Simulation summary

According to B3LYP, Bi2ZnB2O7 in Pba2 has an elastic constant C33 of 168 GPa, an elastic constant C44 of 54.0 GPa and an elastic constant C66 of 49.0 GPa.

According to revPBE+D3, rhombohedral Sb2Te3 in #166 has an elastic constant C33 of 62.1 GPa, an elastic constant C44 of 46.1 GPa and an elastic constant C66 of 35.0 GPa.

According to rVV10, hexagonal TaB2 has an elastic constant C33 of 423 GPa, an elastic constant C44 of 206 GPa and an elastic constant C66 of 223 GPa.

At the rVV10 level, C54-TiSi2 shows an elastic constant C33 of 393 GPa, an elastic constant C44 of 70.2 GPa and an elastic constant C66 of 112 GPa.

At the PBE0 level, half-Heusler ErPdBi shows an elastic constant C33 of 142 GPa, an elastic constant C44 of 48.9 GPa and an elastic constant C66 of 48.9 GPa.

According to revPBE+D3, half-Heusler ZrNiSn in F-43m has an elastic constant C33 of 261 GPa, an elastic constant C44 of 73.9 GPa and an elastic constant C66 of 73.9 GPa.

According to vdW-DF3-opt2, hcp Re in #194 has an elastic constant C33 of 690 GPa, an elastic constant C44 of 161 GPa and an elastic constant C66 of 178 GPa. When Re (P63/mmc) is measured, the C33 is 683 GPa (hcp), the C44 is 162.5 GPa (single crystal, 298 K) and the C66 is 171.4 GPa (hexagonal, single crystal, 298 K).

According to vdW-DF3-opt2, rock salt EuSe has an elastic constant C33 of 135 GPa, an elastic constant C44 of 22.7 GPa and an elastic constant C66 of 22.7 GPa. When it is measured, the C44 is 22.8 GPa (cubic, 77 K).

According to revPBE+D3, Nb2SnC MAX phase has an elastic constant C33 of 298 GPa, an elastic constant C44 of 122 GPa and an elastic constant C66 of 89.8 GPa.

According to PBE+D3, orthorhombic CrAs has an elastic constant C33 of 176 GPa, an elastic constant C44 of 58.1 GPa and an elastic constant C66 of 134 GPa.

At the revPBE+D3 level, Ta in Im-3m shows an elastic constant C33 of 290 GPa, an elastic constant C44 of 87.5 GPa and an elastic constant C66 of 87.5 GPa. As measured, it has a C44 of 82.6 GPa (cubic, single crystal, 298 K).

According to r2SCAN+rVV10, cadmium antimonide (CdSb) in #61 has an elastic constant C33 of 78.4 GPa, an elastic constant C44 of 14.3 GPa and an elastic constant C66 of 24.0 GPa.

According to DFT (PBEsol), spinel ZnCr2S4 in Fd-3m has an elastic constant C33 of 143 GPa, an elastic constant C44 of 43.1 GPa and an elastic constant C66 of 43.1 GPa.

At the HSE06+D3 level, chalcopyrite CuGaSe2 in #122 shows an elastic constant C33 of 102 GPa, an elastic constant C44 of 44.0 GPa and an elastic constant C66 of 44.1 GPa.

At the vdW-DF-cx level, bcc Ba shows an elastic constant C33 of 12.7 GPa, an elastic constant C44 of 11.3 GPa and an elastic constant C66 of 11.3 GPa. When it is measured, the C44 is 9.5 GPa (300 K, inelastic neutron scattering).

At the r2SCAN+D3 level, eitelite Na2Mg(CO3)2 shows an elastic constant C33 of 113 GPa, an elastic constant C44 of 27.0 GPa and an elastic constant C66 of 70.8 GPa.